Formula & Space group & System & Theory & Remark & Highest zone-center phonon [cm⁻¹] & experiment \\
\hline
Au5Sc & F-43m & on the lattice of YAu5 & r2SCAN & without LO-TO splitting & 226 & - \\
GaAlIn4As4Sb2 & P1 & - & r2SCAN & without LO-TO splitting & 336 & - \\
AgNCO & P21/m & +2% biaxial strain in the (001) plane & HSE06+D3 & without LO-TO splitting & 2297 & unstrained AgNCO (P21/m): highest zone-centre phonon = 2152 cm⁻¹ (powder, FT-IR absorption) \\
Al6ScInN8 & P3m1 & - & PET-MAD-S 1.6 (machine-learned potential) & without LO-TO splitting & 804 & - \\
Cu2Hf3 & I4/mmm & at 4 GPa & MACE-MPA-0 (machine-learned potential) & without LO-TO splitting & 166 & - \\
rock-salt CdO & - & - & PET-OMAD-S (machine-learned potential) & without LO-TO splitting & 264 & highest zone-centre phonon = 262 cm⁻¹ (rocksalt, infrared measurements) \\
NiSrF6 & R-3m & at 8 GPa & r2SCAN & without LO-TO splitting & 674 & - \\
Ga3AlN3As & Pm & - & PBEsol & without LO-TO splitting & 617 & - \\
Nb2PbBaO6 & Fm-3m & at 7.5 GPa & r2SCAN & without LO-TO splitting & 754 & - \\
TiCoGe & P63/mmc & - & HSE06 & doubtful: a missing or small moment may come from starting with too little spin, or none; without LO-TO splitting & 384 & - \\
Cu2CoSiS4 & Pc & - & PBEsol & not the ground state; without LO-TO splitting & 486 & - \\
Cu3In & Pm-3m & on the lattice of Ag3In & PBEsol & without LO-TO splitting & 98 & - \\
ScTaAg8 & P4/m & - & MACE-MPA-0 (machine-learned potential) & without LO-TO splitting & 177 & - \\
MgO & Fm-3m & +3% shear strain between [001] and [110] & PBEsol & without LO-TO splitting & 389 & unstrained MgO (rocksalt, Fm-3m): highest zone-centre phonon = 396 cm⁻¹ (single crystal, 300 K, infrared spectroscopic ellipsometry) \\
In2AgCu3Au2 & C222 & - & r2SCAN & without LO-TO splitting & 181 & - \\
HfBi2SrO6 & R3 & - & r2SCAN & without LO-TO splitting & 631 & - \\
AuAgRb2S2 & P-6m2 & - & PET-MAD-S 1.6+D3(BJ) (machine-learned potential) & without LO-TO splitting & 222 & - \\
Al3ZnSc2 & R-3m & - & PET-OMat-S (machine-learned potential) & without LO-TO splitting & 436 & - \\
YHBrI & P63mc & at 1 GPa & LDA & without LO-TO splitting & 1119 & - \\
RbCO3 & R-3c & - & PBEsol & without LO-TO splitting & 1433 & - \\
YSi2 & P6/mmm & - & vdW-DF-cx & without LO-TO splitting & 415 & - \\
TiTaN2 & P-3m1 & - & optB88-vdW & without LO-TO splitting & 511 & - \\
CrHfSi2C4 & P3m1 & - & HSE06 & without LO-TO splitting & 818 & - \\
Sn3AgBa & I4mm & - & HISS & without LO-TO splitting & 169 & - \\
MoNa2Br6 & R-3 & -4.5% uniaxial strain along [11-20], other dimensions held & r²SCAN+rVV10 & without LO-TO splitting & 234 & - \\
ScInB2N4 & I-42m & - & r²SCAN+D3(BJ) & without LO-TO splitting & 872 & - \\
AuGe & P63/mmc & - & PBEsol & without LO-TO splitting & 166 & - \\
RhPt & P-6m2 & - & PBEsol & without LO-TO splitting & 219 & - \\
CdLi2Cl2Br2 & Cmmm & on the lattice of Li2MgCl2Br2 & r2SCAN & without LO-TO splitting & 313 & - \\
C40 TiSi2 & - & - & r2SCAN & without LO-TO splitting & 394 & - \\
Mo2ZrSiC4 & P3m1 & +1% biaxial strain in the (10-10) plane, other dimensions held & PBEsol & without LO-TO splitting & 731 & - \\
BiPbCu & F-43m & - & PBEsol & without LO-TO splitting & 104 & - \\